Simulation summary

Experiment gives CoAl (Pm-3m) a formation enthalpy of -0.56 eV/atom (thermochemical measurement). beta-CoAl was studied in DFT-PBEsol, where its formation energy equals -0.6 eV per atom.

When bulk Si3N4 (amorphous) is measured, the band gap is 5.0 eV (approximate value). A (0001) slab of β-Si3N4 [P6_3/m, No. 176] (film thickness 4.4 Å) was studied in HSE06@PBE, where its calculated band gap equals 2.6 eV.

The (0001) surface of hcp Ag [P63/mmc] (9.6 Å film) was studied in DFT-PBE, where its mean distance to the nearest neighbour equals 2.916 Å, its distance between the film's outermost nuclei equals 7.120 Å and its shortest distance between two atoms equals 2.909 Å.

Within DFT-PBE, the (100) surface of SnSiGe2 [Pmn21] (10.3 Å film, hydrogen-capped) is found to have an ionization energy of 4.5 eV.

A (0 0 1) slab of monoclinic ScGaO3 [C2/m, No. 12] (film thickness 17.6 Å) was studied in DFT-PBE, where its mean distance to the nearest neighbour equals 1.898 Å, its distance between the film's outermost nuclei equals 16.45 Å and its shortest distance between two atoms equals 1.821 Å.

monoclinic Bi3SbTe6 [Pm, No. 6] was studied in PBEsol+D3, where its calculated smallest direct gap equals 0.296 eV.

GeBiSbTe4 [R3m] was studied in MS2 (remark: doubtful: it includes the strain energy of another functional's geometry), where its formation energy equals -0.1 eV per atom.

Neutral interstitial nitrogen in cubic Cs2CuF6 [Fm-3m, No. 225] (36 atoms/cell) was studied in SCAN, where its density of states within about 0.4 eV of the Fermi level equals 0.220 states/eV per atom, its spin polarisation near the Fermi level equals -2.36 %, its net spin moment of the cell equals 2.51 μB and its largest spin moment on one atom equals 1.071 μB.

Within DFT-PBEsol, tetragonal Th4O4SeS3 [I4mm, No. 107] is found to have an electron effective mass of 0.46 electron masses.

Within DFT-PBE, orthorhombic PbCd4Se5 [Imm2, No. 44] is found to have a lattice constant a of 4.427 Å, a lattice constant b of 22.81 Å, a lattice constant c of 6.296 Å, a density of 5.493 g/cm³, a mean distance to the nearest neighbour of 2.713 Å and a shortest distance between two atoms of 2.682 Å.

Within DFT-r2SCAN, sulfur on the phosphorus site (4-fold site) in rhombohedral InBP2 [R3m, No. 160] (1 out of 14) is found to have a density of states within about 0.4 eV of the Fermi level of 0.186 states/eV per atom.

Within DFT-r2SCAN, a (0 1 0) slab of orthorhombic ordered ThSi0.5Ge0.5 [Pmc2_1, No. 26] (film thickness 5.9 Å) is found to have a surface energy of 1.5 J/m².

trigonal Hf3Mo2WC3N3 [P31m, No. 157] was studied in DFT-PBEsol, where its density equals 12.50 g/cm³, its mean distance to the nearest neighbour equals 2.196 Å, its lattice constant a equals 5.144 Å, its lattice constant c equals 5.736 Å, its mean distance from Mo to its 6 nearest neighbours equals 2.176 Å and its mean distance from W to its 6 nearest neighbours equals 2.166 Å.

orthorhombic K2Au2GeSe4 [Fddd, No. 70] was studied in DFT-r2SCAN (remark: doubtful: it includes the strain energy of another functional's geometry), where its formation energy equals -0.7 eV per atom.

A (1 1 0) slab of monoclinic Nb6C5 [C2/m, No. 12] (film thickness 4.5 Å) was studied in DFT-PBE, where its mean distance to the nearest neighbour equals 2.075 Å, its distance between the film's outermost nuclei equals 3.468 Å and its shortest distance between two atoms equals 2.027 Å.

When CdO (Fm-3m) is measured, the optical gap is 2.3 eV. B1 CdO was studied in PW91, where its calculated band gap equals 0.0 eV.